According to PBEsol, orthorhombic TaMnB2 (space group Amm2) has a mean density of states in a window of roughly ±0.2 eV centred on EF of 0.543 states/eV per atom, a Fermi velocity averaged over the Fermi surface of 3.089 10⁵ m/s, a near-EF spin polarization of 35.29 % and a largest local magnetic moment (spin contribution) of 1.622 Bohr magnetons.
At the PBEsol level, cubic tungstic oxide (biaxially strained by +0.75% in the (110) plane) shows an average volume per atom of 13.9 Å^3/atom. Measurements on unstrained WO3 (P21/c) find a volume of 13.24 Å³/atom (diffraction).
At the PET-OMat-S (machine-learned potential) level, hexagonal Co3Pd (space group P-6m2) shows a lowest zone-center optical phonon frequency (negative if imaginary) of 90.50 cm^-1.
According to optB88-vdW, hexagonal HfZrN2 (space group P-6m2) (-2.25% strain applied along the [1-100] axis) (remark: doubtful) has a Fermi velocity averaged over the Fermi surface of 4.782 10⁵ m/s.